Q: What does BEEF-vdW give for B1 SrO?
A: The unit-cell parameter a is 5.222 Å.
Experiment gives it a = 5.16 Å (rocksalt, 298 K).

Q: What does revTPSS give for AlB2-type ScB₂?
A: The atomic volume is 9.9 Å³/atom.
In the lab, it shows a volume of 10.08 Å³/atom (diffraction).

Task: estimate the rev-vdW-DF2 result for β-Na2S2 (P63/mmc).
Answer: atomic volume 21.9 Å³/atom
In the lab, Na2S2 (R-3m) shows a volume of 26.23 Å³/atom (diffraction).

Q: What does BEEF-vdW give for RuB2-type OsB₂?
A: The rigidity modulus μ of the isotropic aggregate is 173 GPa, the isotropic modulus of elasticity E is 437 GPa, the effective isotropic Poisson ratio is 0.263, the elastic modulus C11 is 534 GPa, the elastic modulus C12 is 174 GPa and the elastic modulus C13 is 121 GPa.
Measurements on OsB2 (Pmmn) find a Young's modulus of 410 GPa.